Computed values

When orthorhombic CrFO [Pmmn] is calculated with r²SCAN+U+rVV10, the ΔEf is -2.6 eV per atom.
When monoclinic CrO9P3 [Cc] is calculated with DFT-HSE06, the theoretical smallest direct gap is 5.21 eV, the D_calc is 2.99 g/cm3 and the energy above the convex hull of competing phases is 20 meV per atom.
When tetragonal InO4Pd2 [I41/a] is calculated with r²SCAN+rVV10, the D_calc is 8.28 g/cm3, the energy above the convex hull of competing phases is 17 meV per atom, the E_coh is 4.33 eV per atom and the density of states at the Fermi level is 0.18 per eV per atom.
Measurements on BiClO2Sr (Cmcm) find a band gap of 3.5 eV (powder). We ran DFT-r2SCAN on orthorhombic BiClO2Sr [Cmcm] and found that its theoretical Eg is 3.9 eV.
We ran r²SCAN+DMFT at 600 K on MgNiSnO4 [P4122] (double counting: following, bands: r2scan, kelvin: 600) and found that its smaller of the magnetic-ion shares of the valence and conduction band edge states in DMFT, taken as 0 when no gap exists or a wide band sets it is 0.00 %.
When Fe2O2(TeO3) [P21/c] is calculated with r²SCAN+U, the bulk modulus B is 102 GPa.
We ran DFT-r2SCAN on tetragonal O6Sr3Ti2(001) surface [I4/mmm] and found that its surface energy is 0.7 J m-2.
We ran DFT-r2SCAN on orthorhombic HO2Tl [Pmn21] and found that its theoretical derivative of the energy gap with respect to ln V is -1.21 eV and its bandgap shift per unit pressure is 11.7 meV per GPa.
When orthorhombic AlBaLa3MgO8 [Amm2] is calculated with DFT-HSE06, the ΔEf is -3.2 eV per atom.
When tetragonal H6Mg2Sr [P4/mmm] is calculated with DFT-HSE06, the theoretical Eg is 3.8 eV.
We ran DFT-r2SCAN on olivine-type Mn2S4Si and found that its ΔEf is -1.0 eV per atom.
When orthorhombic AsCl3(001) surface [P212121] is calculated with r²SCAN+rVV10, the surface energy is 0.1 J m-2.
We ran DFT-HSE06 on tetragonal Cs2HgSe4Sn [I-42m] and found that its theoretical Eg is 2.4 eV.
In experiments on La2MgTiO6 (P21/c), the volume is 12.10 Å³/atom (diffraction). When La2MgTiO6 [P21/c] (no spin) is calculated with DFT-r2SCAN, the cell volume per atom is 12 Å^3/atom.
When zinc-blende GaAs [F-43m] is calculated with AFQMC on cohesion (against r²SCAN), the auxiliary-field quantum Monte Carlo correction to the cohesive energy is 0.08 eV per atom.
We ran DFT-r2SCAN on tetragonal As4CdGa2Sn [I-42m] and found that its D_calc is 5.47 g/cm3, its energy above the convex hull of competing phases is 25 meV per atom and its E_coh is 2.99 eV per atom.